1. ReCl6 (R-3), -1% uniaxial strain along [0001]: r²SCAN+rVV10 volume 23.4 Å³ per atom
2. GeS, free-standing 2D crystal, -0.75% biaxial strain in its plane: RPBE ionization potential 4.98 eV
3. BN, free-standing 2D crystal: HSE06@PBE computed smallest direct gap 6.132 eV
4. Sn5Ge7 (Cm): PBE (remark: doubtful: it includes the strain energy of another functional's geometry) formation energy 0.10 eV per atom
5. Ga5AlP3As3 (Cm), +2% uniaxial strain along [100], other dimensions held: PET-OMat-S (machine-learned potential) energy relative to the unstrained cell 3.106 meV/atom, uniaxial stress, positive in tension 2.220 GPa
6. berthierite (FeSb2S4), -2.4% uniaxial strain along [100]: r²SCAN (remark: doubtful) energy relative to the unstrained cell 2.441 meV/atom, uniaxial stress, positive in tension -1.626 GPa
7. cubic LaAlO3 (Pm-3m), +2% biaxial strain in the (111) plane, other dimensions held: PBEsol (remark: without LO-TO splitting) highest zone-center phonon frequency 626 cm⁻¹
8. PtCoGeSi (Pm): PBEsol shortest distance from Si to its first shell of neighbours 2.274 Å, longest distance from Si to its first shell of neighbours 2.765 Å
9. MgSnO2 (P4/nmm): r²SCAN+rVV10 volume 17.0 Å³ per atom
10. NaAuF4 (I4/mcm), +2% biaxial strain in the (110) plane: PBE computed band gap 2.06 eV
11. Ni3Cu3InSn (Pmm2), on the lattice of Ni3Au3InSn: PBEsol density of states within about 0.2 eV of the Fermi level 0.829 states/eV per atom, spin polarisation near the Fermi level -16.65 %, largest spin moment on one atom 0.269 μB
12. CdZnSeTe (R3m), +2.4% biaxial strain in the (10-10) plane, other dimensions held: HSE06 (remark: doubtful: the step to a band edge, which was taken from another method's bands, may not hold here) computed band gap 0.65 eV
13. WCrTe4 (P-6m2): revPBE density of states within about 0.2 eV of the Fermi level 0.370 states/eV per atom, spin polarisation near the Fermi level 81.96 %, largest spin moment on one atom 2.262 μB
14. Ti3W3Al2C4 (P-3m1), -1.5% biaxial strain in the (10-10) plane: PBE lattice constant c 18.46 Å, density 9.090 g/cm³, mean distance to the nearest neighbour 2.214 Å, shortest distance from Al to its first shell of neighbours 2.759 Å, longest distance from Al to its first shell of neighbours 3.037 Å, strain normal to the (10-10) plane 0.945 %
15. Pb3SSe2 (P-3m1): PBE (remark: doubtful: the gap is so narrow that the bands may be inverted) hole mass (harmonic mean over directions) 0.102 m_e
16. ErP2 (P6/mmm): LDA net magnetic moment 0.76 μB per atom
17. BaSnZr2O6 (Cmcm): MS2 computed smallest direct gap 2.637 eV
18. Fe3CoNi2 (C2/m), +1% biaxial strain in the (001) plane: EAM (force field) energy relative to the unstrained cell 0.733 meV/atom, mean in-plane stress, positive in tension 0.877 GPa
19. SnO2 (P4_2/nmc): GW (G0W0@PBE) computed smallest direct gap 2.117 eV [experiment: SnO2 (P42/mnm): band gap = 3.5 eV (n-type electrode)]
20. HfZrO4 (P4/mmm): PBEsol (remark: doubtful: it includes the strain energy of another functional's geometry) formation energy -3.56 eV per atom
21. akimotoite (MgSiO3) (R-3), -1% biaxial strain in the (0001) plane: PBE energy relative to the unstrained cell 3.204 meV/atom, mean in-plane stress, positive in tension -5.418 GPa
22. CoCu (P3m1): MEAM (force field) volume 11.5 Å³ per atom
23. HfSiO4 (I-4m2): PBE formation energy -2.93 eV per atom [experiment: HfSiO4 (I41/amd): formation enthalpy = -2050 kJ/mol, or -3.542 eV/atom (powder, 298 K, drop solution calorimetry)]
24. Os4HgPb (P-6m2): PBEsol density of states within about 0.2 eV of the Fermi level 1.242 states/eV per atom, spin polarisation near the Fermi level 3.33 %, largest spin moment on one atom 0.613 μB
25. Fe7W (Im-3m): PBEsol volume 11.5 Å³ per atom
26. Ga3AlSb4 (Pmm2): HSE06@PBE (remark: doubtful: the step to a band edge, which was taken from another method's bands, may not hold here) computed smallest direct gap 0.965 eV
27. HfZrGeSiO8 (I-4): PBEsol formation energy -2.91 eV per atom
28. YSc4InN6 (C2/m): PET-OMAD-S (machine-learned potential) volume 11.9 Å³ per atom
29. MoHfC2 (P-3m1): r²SCAN formation energy -0.23 eV per atom
30. In3AlP4 (Amm2), -1% uniaxial strain along [010]: PBE hole mass (harmonic mean over directions) 0.190 m_e, energy relative to the unstrained cell 0.736 meV/atom, uniaxial stress, positive in tension -0.936 GPa
31. 3C-SiC (F-43m), +1.5% uniaxial strain along [110]: GW (G0W0@PBEsol) computed band gap 2.10 eV [experiment: unstrained SiC (3C, zincblende, F-43m): band gap = 2.4 eV (298 K)]
32. CaPbF4 (R-3m), -1% biaxial strain in the (0001) plane: PBEsol (remark: without LO-TO splitting) highest zone-center phonon frequency 322 cm⁻¹